First-principles data

When trigonal Mg₃Bi₂ is calculated with B3LYP, the calculated electronic band gap is 0.6 eV. Experimentally, Mg3Bi2 (amorphous) has an optical gap of 0.26 eV (film, 85 K, as deposited, unannealed, optical absorption). We ran PBE+D3 on InSb₂Se₄Br [C2/m] and found that its a is 20.692 Å, its b is 4.011 Å, its cell length c is 11.851 Å and its β is 118.46 °. Experimentally, it has a = 20.772, b = 4.002, c = 11.939 Å (293 K, X-ray diffraction, on the paper's own axes). When greenockite (CdS) is calculated with DFT (PBEsol), the c33 is 94.4 GPa, the c44 is 15.1 GPa and the c66 is 16.7 GPa. Measurements on it find a C33 of 93.8 GPa, a C44 of 15 GPa (hexagonal, class 6mm) and a C66 of 16 GPa (wurtzite, single crystal, isothermal, static bending and torsion). When In₂Te₃ [Imm2] is calculated with HSE06+D3, the mean atomic volume is 34 A^3/atom. In experiments on In2Te3 (F-43m), the volume is 35.18 Å³/atom (diffraction). We ran r²SCAN+D4 on spinel MnCr2S4 [Fd-3m] and found that its a is 10.058 Å. Measurements on it find a = 10.06 Å (spinel). We ran r2SCAN meta-GGA on rhombohedral TiF₃ and found that its magnetization M is 0.2 Bohr magnetons per atom. When B2 ScCu [Pm3̄m] is calculated with MACE-MPA-0 (a learned potential that was trained on PBE), at its own relaxed structure and not DFT's, the E_f is -0.3 eV atom⁻¹. When K2Te [Fm-3m] (on the r2SCAN+rVV10 structure) is calculated with CAM-B3LYP, the calculated electronic band gap is 5.5 eV.